compound	space group	case	theory	remark	result	experiment
Al2Ga3As2Sb3	Imm2, orthorhombic	-	PET-MAD-S 1.6+D3(BJ) (machine-learned potential)	-	softest optical mode frequency at q = 0 (negative if unstable) 55.84 cm^-1	-
Ti2PbBaO6	I4mm, tetragonal	-	DFT (PBE)	-	low-frequency dielectric constant 39.5	-
Cu2Zn6CO	P4/mmm, tetragonal	in the Mn6Cu2CO lattice	DFT (PBE)	-	mean nearest-neighbor separation 2.097 Å; average Zn-site bond length (2 nearest neighbors) 1.963 Å	-
TiSi3C4	P3m1, trigonal	-	GW (G0W0 from PBE)	-	calculated band-gap energy 1.73 eV	-
CoMgAsCl	P3m1, trigonal	-	DFT (PBEsol)	-	ΔH_f -0.04 eV atom⁻¹	-
cubic ZrCaO3	-	P = 3 GPa	optB88-vdW	-	volume 13.8 Å^3/atom	ZrCaO3 (Pm-3m) at ambient pressure: volume = 12.99 Å³/atom (diffraction)
Sn2MgO3	-	2D sheet, uniaxial strain ε_xx = +2%, x ∥ shortest lattice vector	DFT (LDA)	-	unit cell dimension a 5.496 Å; b lattice parameter 16.09 Å; mean nearest-neighbor separation 2.044 Å; height difference Δz between the highest and lowest atoms 2.341 Å; distance from oxygen to the closest atom in its first coordination shell 1.964 Å; longest center-to-vertex distance in the O coordination polyhedron 2.241 Å	-
NiFeO2	P4/mmm, tetragonal	-1.5% biaxial strain parallel to (001)	r²SCAN+rVV10	-	magnetization M 1.50 μ_B/atom	-
GaSc4YN6	C2, monoclinic	-	DFT (r2SCAN)	-	harmonic mean of the directional hole effective masses 0.414 m_e	-
cinnabar HgTe	-	-	MACE-MPA-0 (machine-learned potential)	-	volume 33.4 Å^3/atom	HgTe (F-43m): volume = 33.50 Å³/atom (diffraction)
GeSi5	I-4m2, tetragonal	-	LAK	doubtful: it includes the strain energy of another functional's geometry	ΔH_f 0.02 eV atom⁻¹	-
LiHV2O6	R3	-	AM05	-	electron band mass 2.26 m_e	-
Sc2InGaSe6	P-3m1	-	DFT (PBE)	-	calculated band-gap energy 0.00 eV	-
CrTiC2	R-3m, rhombohedral	+0.8% biaxial strain parallel to (0001)	DFT (PBEsol)	-	strain along the (0001) plane normal -0.499 %	-
MgGe2PbO5	P3m1, trigonal	P = 1.5 GPa	rVV10	doubtful: the gap is so narrow that the bands may be crossed or inverted	calculated band-gap energy 0.06 eV	-
rock-salt CsCl	Fm-3m	+1% uniaxial strain along [110]	revPBE+D3	-	ΔE vs. the undeformed cell 0.235 meV/atom; uniaxial tensile stress (negative in compression) 0.166 GPa	-
RuNbO4	Cmmm	+2.25% shear strain between [001] and [010]	DFT (PBE)	-	magnetization M 0.17 μ_B/atom	-
Ga6Se5S	Cm, monoclinic	-	PBE+D3(BJ)	-	average Ga-site bond length (4 nearest neighbors) 2.460 Å	-
PdFe	Pm-3m, cubic	-	SCAN	not the ground state	average DOS within approximately ±0.2 eV of the Fermi level 1.044 states/eV per atom; mean Fermi velocity ⟨v_F⟩ 3.600 10⁵ m/s; near-E_F spin polarization -70.94 %; maximum atom-resolved spin moment 3.297 μB	PdFe (CuAuI type, P4/mmm): ordered moment = 2.85 μB (for Fe)
Al3NiCoIr	P4mm, tetragonal	in the IrPtNiAl3 lattice	LDA (VWN)	-	average DOS within approximately ±0.2 eV of the Fermi level 0.528 states/eV per atom; maximum atom-resolved spin moment 0.000 μB	-
ZrSSe	P3m1	-	PBE+D3(BJ)	doubtful	volume 23.1 Å^3/atom	-
CaBaSb4O12	P-31m, trigonal	-	DFT (PBE)	-	calculated band-gap energy 2.27 eV	-
rhombohedral graphite (C)	-	initial structure: R-3m, variant 2	DFT (PBE)	doubtful: it includes the strain energy of another functional's geometry	total energy with respect to the P63/mmc structure -0.17 meV/atom	-
PtNbS4	P2/m, monoclinic	-	PBE+rVV10L	doubtful: it includes the strain energy of another functional's geometry	ΔH_f -0.59 eV atom⁻¹	-
Ti2CN	R-3m	-	GFN1-xTB (tight binding)	-	volume 9.5 Å^3/atom	-
In4BP5	Cm	+2% biaxial strain in the (001) plane, other dimensions held	DFT (PBE)	-	harmonic mean of the directional hole effective masses 0.094 m_e; ΔE vs. the undeformed cell 8.085 meV/atom; mean biaxial stress (tension positive) 2.796 GPa	-
ZnSn2CdO4	P4mm, tetragonal	-	AM05	-	harmonic mean of the directional hole effective masses 0.675 m_e	-
NbHf4CrN6	P-3m1, trigonal	+2.4% uniaxial deformation along [0001], cell otherwise fixed	r²SCAN+rVV10	-	average DOS within approximately ±0.4 eV of the Fermi level 0.302 states/eV per atom; near-E_F spin polarization -3.01 %; maximum atom-resolved spin moment 2.334 μB	-
MnSi	P63/mmc	started as NiAs type	SevenNet-l3i5 (machine-learned potential)	-	volume 12.2 Å^3/atom	MnSi (P213): volume = 11.82 Å³/atom (diffraction)
BiNaO2	R-3m, rhombohedral	-	DFT (PBE)	-	density 5.632 g cm⁻³; mean nearest-neighbor separation 2.216 Å; unit cell dimension a 3.662 Å; c 20.10 Å; shortest Bi nearest-neighbor distance 2.435 Å	-
ZnPbS2	P3m1, trigonal	-	r²SCAN+rVV10	-	ΔH_f -0.69 eV atom⁻¹	-
TiNbO4	P-4m2	on the lattice of AlNbO4	DFT (PBEsol)	-	magnetization M 0.16 μ_B/atom	-